Measurements on C (Fd-3m) find a volume of 5.67 Å³/atom (diffraction).
Task: estimate the rev-vdW-DF2 result for C [R-3m].
Answer: atomic volume 9.0 A^3/atom

Task: estimate the WC result for pyrite-type RuO₂.
Answer: electronic density of states near the Fermi level (within about 0.4 eV) 0.558 states/eV per atom

Task: estimate the DFT-PBEsol result for ordered Si₀.₂₅Ge₀.₇₅O₂ [Immm].
Answer: frequency of the lowest Γ-point optical mode (negative values denote imaginary frequencies) 167.3 cm^-1, average high-frequency dielectric constant 4.120 and directionally averaged long-wavelength refractive index 2.030

Q: What does DFT (r2SCAN) give for ordered Mg₂Sn₀.₅Ge₀.₅ [P4/mmm]?
A: The atomic volume is 23.6 A^3/atom.

Q: What does DFT (LDA) give for ordered In₀.₂₅Ga₀.₃₇₅Al₀.₃₇₅N [Pm]?
A: The hole eff. mass (directional harmonic avg.) is 0.606 m_e.

Q: What does PET-OMat-S (machine-learned potential) give for CuFePt₂F₁₂ [P1̄]?
A: The atomic volume is 13.5 A^3/atom.

Q: What does PET-OMAD-S (machine-learned potential) give for Li₂VNbO₆ [R3̄]?
A: The atomic volume is 9.8 A^3/atom.

Task: estimate the DFT (r2SCAN) result for RuCu₉Al₂ [P3̄m1] (P = 2.5 GPa).
Answer: volume strain ε_V -1.445 %